First-principles data

Q: What does GGA-PBEsol give for the (0001) face of Fe2O3 (space group R-3c) (4.4 Å film) (remark: doubtful)?
A: The magnetic moment per atom is 0.27 μ_B/atom.

Q: What does SevenNet-0 (machine-learned potential) give for CdZnSn2O6 (space group R3)?
A: The c44 is 19.79 GPa, the VRH Poisson's ratio is 0.381, the longitudinal wave speed c_L in a polycrystal is 5.160 km s⁻¹, the polycrystalline transverse sound velocity is 2.259 km s⁻¹ and the elastic Debye temperature θ_D is 325.3 K.

Q: What does PBE+rVV10L give for the (100) face of HfCoNiSi2 (space group I-4m2) (3.7 Å film)?
A: The electronic density of states near the Fermi level (within about 0.2 eV) is 0.631 states/eV per atom.

Task: estimate the PET-OMat-S (machine-learned potential) result for a neutral Mo vacancy (site 1 of 3) in WMo3SeTe7 (space group P3m1) (36-atom cell, from the pure elements) (remark: doubtful: it includes the strain energy of another functional's geometry).
Answer: defect formation enthalpy ΔH_f 2.96 eV

Task: estimate the HSE result for the (11-20) face of PbSnSTe (space group R3m) (6.6 Å film).
Answer: CBM depth below vacuum 3.91 eV

Task: estimate the MACE-MPA-0 (machine-learned potential) result for a neutral vacant carbon site (next to 3 Mo and 1 Si) in MoSiC2 (space group P6_3mc) (32-atom cell, from the pure elements).
Answer: defect formation enthalpy ΔH_f 0.64 eV

Q: What does HSE06@PBE give for the (100) surface of Na2TeO3 (space group Pma2) (21.2 Å film)?
A: The IP is 4.90 eV.

Task: estimate the r2SCAN+rVV10 result for 2H-WTe2 (space group P6_3/mmc).
Answer: mean atomic volume 25.7 Å^3/atom

Q: What does GGA-PBE give for a neutral tin-on-cadmium antisite in orthorhombic Cd2SnO4 (28-atom cell, from the pure elements)?
A: The defect formation enthalpy ΔH_f is 0.35 eV.

Task: estimate the GGA-PBE result for fcc Tc.
Answer: mean atomic volume 14.5 Å^3/atom
Experimentally, Tc (P63/mmc) has a volume of 14.30 Å³/atom (diffraction).

Q: What does GGA-PBE give for nitrogen at the sulfur position in Zr2O2TeS (space group P2_1) (1 in 4)?
A: The substitutional energy is 1.96 eV.

Q: What does mBJ give for BiFe2AlO6 (space group R3)?
A: The computed widest DOS gap near the Fermi level E_F is 1.885 eV and the computed occupied-unoccupied gap is 1.885 eV.

Q: What does PET-MAD-S 1.6 (machine-learned potential) give for the (11-20) face of ordered K0.5Na0.5I (space group R-3m) (9.4 Å film)?
A: The γ_surf is 0.21 J m⁻².

Task: estimate the GGA-PBE result for the (11-20) face of PbSnTe2 (space group R-3m) (4.5 Å film).
Answer: γ_surf 0.17 J m⁻²

Task: estimate the RPBE result for In2PBr (space group Pmn2_1).
Answer: electron effective mass 0.38 m₀

Task: estimate the GGA-PBE result for a neutral C interstitial in Cu2Al3 (space group P-3m1) (30-atom cell).
Answer: electronic density of states near the Fermi level (within about 0.4 eV) 0.291 states/eV per atom

Task: estimate the HSE result for a sheet of WMoS2Te2 (space group Cm) (1 layer).
Answer: computed direct band gap 2.040 eV

Task: estimate the SevenNet-0 (machine-learned potential) result for germanium at the nitrogen position (site 1 of 2) in β-Si3N4 (1 in 16).
Answer: substitutional energy 7.43 eV

Q: What does DFT-LDA give for a sheet of WS3 (space group P4/ncc) (1 layer)?
A: The IP is 6.01 eV.

Task: estimate the HSE06@PBE result for the (001) face of perovskite NaMgF3 (space group Pnma) (10.7 Å film).
Answer: CBM depth below vacuum 1.69 eV

Task: estimate the r²SCAN result for oxygen at the nitrogen position (next to 4 Hf and 2 Ti) in HfTi2N3 (space group I4/mmm) (1 in 15).
Answer: electronic density of states near the Fermi level (within about 0.4 eV) 0.379 states/eV per atom

Task: estimate the GGA-PBE result for a neutral vacant zinc site (next to 3 S and 1 Se) in ordered ZnS0.8Se0.2 (space group I-4) (30-atom cell, from the pure elements).
Answer: defect formation enthalpy ΔH_f 3.88 eV

Task: estimate the DFT-LDA result for a neutral vacant nitrogen site in ordered Ta0.5Nb0.5N (space group Imm2) (32-atom cell).
Answer: average nearest-neighbor outward relaxation at the defect site 0.009 Å and maximum atomic displacement in the host lattice 0.024 Å

Q: What does GGA-PBE give for zinc at the indium position (next to 2 As and 2 P) in In3Ga3P5As (space group Cm) (11.1% Zn)?
A: The a is 13.48 Å, the lattice constant b is 4.013 Å, the unit cell dimension c is 11.60 Å, the average bond length at the dopant site (4 nearest neighbors) is 2.436 Å and the relative variation of the volume per atom is -1.596 %.

Task: estimate the GGA-PBEsol result for the (100) face of BAl2As2Sb (space group Imm2) (7.8 Å film).
Answer: computed E_gap 0.68 eV

Q: What does r²SCAN give for the (11-20) surface of PbSnSeTe (space group R3m) (8.8 Å film)?
A: The IP is 4.70 eV.

Q: What does r²SCAN give for a neutral vacant selenium site in Na2SeO4 (space group Fddd) (28-atom cell)?
A: The average nearest-neighbor outward relaxation at the defect site is -0.371 Å and the maximum atomic displacement in the host lattice is 0.372 Å.

Q: What does GGA-PBEsol give for the (010) face of GeSi3C (space group Cm) (5.3 Å film)?
A: The E_vac − E_F is 4.79 eV.

Q: What does SCAN give for the (11-20) face of CuPt-ordered InP0.5As0.5 (space group R3m) (8.5 Å film)?
A: The IP is 5.26 eV.

Task: estimate the GGA-PBE result for the (110) face of β-GaN (9.7 Å film).
Answer: CBM depth below vacuum 4.30 eV
When GaN (P63mc) is measured, the electron affinity is 4.1 eV.

Task: estimate the GGA-PBEsol result for the (110) face of Ge (10.1 Å film, hydrogen-capped).
Answer: CBM depth below vacuum 3.68 eV

Q: What does MEAM (force field) give for the (110) face of bcc Fe (7.9 Å film)?
A: The γ_surf is 2.35 J m⁻².
Experiment gives Fe (Im-3m) a mean surface energy of 2.1 J/m² (generally measured just below the melting point).